Calculated properties

Crystal & Space group & Case & expt. & Theory & Remark & Average volume per atom [Å³/atom] \\
\hline
Sr2AlNbO6 & I4/m, No. 87 & - & - & MS1 & doubtful & 11.9 \\
Sn2Te2Se & C2/m & - & - & vdW-DF2 & - & 34.7 \\
ordered PdTe0.25Se1.75 & P3m1, No. 156 & - & - & HSE06 & - & 20.6 \\
Al3CuNi2 & Imma, No. 74 & - & - & SevenNet-0 (machine-learned potential) & - & 14.5 \\
WSe3 & Pm-3m & +0.8% biaxial strain in the (001) plane & - & PET-OMAD-S (machine-learned potential) & - & 29.5 \\
BaScSiF & P4/nmm & +0.75% biaxial strain in the (100) plane & - & PBEsol & - & 24.5 \\
L12 Pt3Al & - & +0.8% (110) biaxial strain & - & r2SCAN & - & 14.8 \\
Zn4SSe2Te & P4/mmm, No. 123 & - & - & SevenNet-l3i5 (machine-learned potential) & - & 20.1 \\
CdIn2SiO6 & R3, No. 146 & - & - & PBEsol & - & 11.4 \\
SnSiSe3 & R-3, No. 148 & - & - & vdW-DF3-opt1 & - & 24.7 \\
YSeO3F & P21/m & +0.75% uniaxial strain along [100] & - & PET-MAD-S 1.6 (machine-learned potential) & - & 16.8 \\
Ti4MoNi & P4/mmm, No. 123 & - & - & HSE06 & - & 15.2 \\
thorianite (ThO2) & - & [111] axis strained uniaxially by -2.25% & unstrained ThO2 (Fm-3m): volume = 14.57 Å³/atom (diffraction) & PET-MAD-S 1.6+D3(BJ) (machine-learned potential) & - & 14.5 \\
Cd4HgSTe4 & R3m, No. 160 & - & - & Stillinger-Weber (force field) & - & 31.9 \\
NaC & Immm, No. 71 & - & volume = 18.05 Å³/atom (diffraction) & HSE06 & - & 17.8 \\
Ca2MgGa3 & R-3m, No. 166 & - & - & PET-MAD-S 1.6 (machine-learned potential) & - & 22.0 \\
CuZn2GaTe4 & I-42m & +1.6% biaxial strain in the (100) plane & - & PBEsol & - & 27.7 \\
Al2Se3 & Cc, No. 9 & +1% (001) biaxial strain & unstrained Al2Se3 (Cc): volume = 24.63 Å³/atom (diffraction) & HISS & - & 25.5 \\
Mg2Cd3SeTe4 & R3m, No. 160 & +2.4% (10-10) biaxial strain & - & PBEsol & - & 33.2 \\
PbGe3Si & Imm2, No. 44 & [010] axis strained uniaxially by +1.5% & - & PET-MAD-S 1.6 (machine-learned potential) & - & 25.9 \\
pyrite-type PtP2 & Pa-3, No. 205 & - & volume = 15.40 Å³/atom (diffraction) & PET-OMAD-S (machine-learned potential) & - & 15.4 \\
lithium niobate-type ZnGeO3 & - & - & - & SevenNet-l3i5 (machine-learned potential) & - & 10.0 \\
Sr5ZnO6 & C2/m, No. 12 & - & - & r2SCAN+D3(BJ)-ATM & - & 15.9 \\
K2HfTeO6 & Fm-3m, No. 225 & - & - & r2SCAN & - & 12.8 \\
NbVAu2 & P4/mmm, No. 123 & -1.5% (110) biaxial strain & - & r2SCAN & - & 16.1 \\
MgZrSiO5 & Cc & - & - & PBEsol & - & 12.3 \\
CsPbSb & R3m & - & - & PET-OMat-S (machine-learned potential) & - & 45.2 \\
Zr6RuIn2 & P-62m, No. 189 & - & - & r2SCAN & - & 21.9 \\
CaZnGe & P6_3mc, No. 186 & under 0.5 GPa & - & r2SCAN & doubtful: it relaxed to a cell whose proportions differ from the given one's by over 8% & 21.4 \\
K2TlAsCl6 & R3, No. 146 & +1.6% (11-20) biaxial strain & - & HSE06 & - & 32.9 \\
Rb2ZnH4 & I4/mmm, No. 139 & - & - & PBEsol & - & 15.6 \\
half-Heusler MgPtSb & F-43m, No. 216 & - & - & HSE06 & - & 20.6 \\